Simulation summary

ZnCu₄Ni₄ (No. 139), Au substituting for Cu, substitution level 1/12 by DFT (PBEsol) → mean density of states in a window of roughly ±0.4 eV centred on E_F 1.020 states/eV per atom
AgPdPt₂Mg₄ (No. 166), (112̄0) slab, 4.5 Å thin film by DFT (r2SCAN) → surface energy γ 1.14 J m⁻²
CaAgGa4 (C2/m), (110) surface, 15.3 Å film by DFT (LDA) → work function Φ 4.12 eV
Ni₄Pd₃IrSi₈ (No. 8) by DFT (PBEsol) → mean density of states in a window of roughly ±0.4 eV centred on E_F 0.291 states/eV per atom
Ga8PAs4Sb3 (Cm), neutral Sb vacancy (site 3 of 3), 32-atom cell by PBEsol+D3(BJ) → calculated ε(lowest unoccupied) − ε(highest occupied) 0.000 eV
MnFe2CoNi2 (P4mm) by MEAM (force field) (remark: without LO-TO splitting) → maximum zone-center phonon frequency (no LO-TO splitting) 262 cm-1
CuAgYLa (No. 216) by PET-OMAD-S (machine-learned potential) (remark: without LO-TO splitting) → maximum zone-center phonon frequency (no LO-TO splitting) 128 cm-1
SnAl₂La₅ (No. 140) by HISS → mean density of states in a window of roughly ±0.4 eV centred on E_F 0.739 states/eV per atom
CdCl2 (R-3m), sheet, 2 layers by r²SCAN+D3(BJ) → electron affinity (EA) 3.90 eV
FeAsO₄ (No. 31), Pb substituting for Fe, substitution level 1/4 by vdW-DF2 (remark: not the ground state) → net μ_spin per cell 14 Bohr magnetons, highest spin magnetic moment among all atomic sites 3.820 Bohr magnetons
NiRuW₂, (100) surface slab, t_film ≈ 8 Å, surface ∥ parent {110}_tet by hybrid DFT (HSE06) → mean density of states in a window of roughly ±0.2 eV centred on E_F 0.589 states/eV per atom
Th4PNAs2O2 (Pm) by DFT (r2SCAN) (remark: doubtful: this method may have relaxed the cell to another structure than the given one) → direction-averaged hole mass m_h (harmonic mean) 0.858 m₀
V₃Ba₂O₉ (No. 4), K substituting for Ba (10-fold site), substitution level 1/4 by hybrid DFT (HSE06) (remark: doubtful: it includes the strain energy of another functional's geometry) → energy of substitution 4.22 eV
MoWTaSi₆ (No. 107), neutral Ta antisite on the W site, 36-atom host supercell by r²SCAN+SOC → mean density of states in a window of roughly ±0.4 eV centred on E_F 0.205 states/eV per atom
Al₂W₅C₃ (No. 166) by rev-vdW-DF2 (remark: doubtful: the cell's symmetry or starting geometry may have kept it from a lower structure) → mean density of states in a window of roughly ±0.4 eV centred on E_F 0.656 states/eV per atom
Ni₅Fe₃Mn₂ (No. 10), neutral vacancy on the Mn sublattice, 30-site supercell, all Δμ = 0 relative to the elemental phases by SOGGA11 (remark: doubtful: it includes the strain energy of another functional's geometry) → formation energy 0.43 eV
L12 Rh₃Ta, (111) slab, 11.1 Å thin film by DFT (r2SCAN) → surface energy γ 2.62 J m⁻²
ZnLi₂SiS₄ (No. 82) by DFT (r2SCAN) → atomic volume 19.4 Å³ per atom
VHf₄C₅ (No. 139) by DFT (r2SCAN) → E_f -0.94 eV/atom
La2IrGe3 (P6/mmm), Ba substituting for La (next to 12 Ge), 1 in 8 by r²SCAN+SOC → mean density of states in a window of roughly ±0.4 eV centred on E_F 0.430 states/eV per atom
InLiI₄O₁₂ (No. 2), free-standing 2D crystal, number of layers: 2 by r²SCAN+D3(BJ)-ATM → electron affinity (EA) 3.43 eV
BiSb₃Te₆ (No. 44), (100) slab, 8.7 Å thin film by HSE12s → calculated bandgap energy 0.00 eV [measured: bulk BiSb3Te6 (alloy, R-3m): band gap = 0.17 eV (FTIR absorption edge)]
Mg3Y3PtSi2 (P-62m) by DFT (LDA) (remark: doubtful: it includes the strain energy of another functional's geometry) → E_f -0.80 eV/atom
KGdTe2 (R-3m), (10-10) surface, 7.7 Å film by DFT (PBEsol) → E_vac − E_VBM 4.50 eV
GaIn₃Se₂S₂ (No. 156), neutral vacancy on the In sublattice (site 2 of 6), 48-atom host supercell by r²SCAN+D3(BJ) → average outward movement of the atoms coordinating the defect site -0.437 Å, displacement d_max of the most displaced host atom 1.790 Å
InAg₃Mg₄ (No. 123), Tl substituting for In, substitution level 1/4 by DFT (PBEsol) → energy of substitution 0.13 eV
Co (P6/mmm), (0001) surface, 11.2 Å film by optPBE-vdW → work function Φ 5.00 eV [measured: Co (hcp, P63/mmc): work function = 5.1 eV ((0001) face, 300 K, photoemission)]
delafossite YCuO2 (R-3m), W substituting for Cu, 1 in 13 by BLYP (remark: doubtful: it includes the strain energy of another functional's geometry) → energy of substitution 3.03 eV
Au₂Ti (No. 139), Al substituting for Au, substitution level 1/18 by DFT (r2SCAN) → mean density of states in a window of roughly ±0.4 eV centred on E_F 0.579 states/eV per atom, spin polarization near E_F 47.83 %, net μ_spin per cell 6.043 Bohr magnetons, highest spin magnetic moment among all atomic sites 0.708 Bohr magnetons
IrCuLaGe₂ (No. 119) by BEEF-vdW → mean density of states in a window of roughly ±0.2 eV centred on E_F 0.698 states/eV per atom
In₃Sc₁₀Te₃ (No. 189), neutral vacancy on the Sc sublattice (next to 3 In, 2 Sc and 3 Te), 32-site supercell, all Δμ = 0 relative to the elemental phases by hybrid DFT (HSE06) (remark: doubtful: it includes the strain energy of another functional's geometry) → formation energy 1.21 eV
ZnCaBaP₂ (No. 36) by optB88-vdW → calculated maximum bandgap in the neighbourhood of the Fermi energy 0.655 eV, calculated ε(lowest unoccupied) − ε(highest occupied) 0.655 eV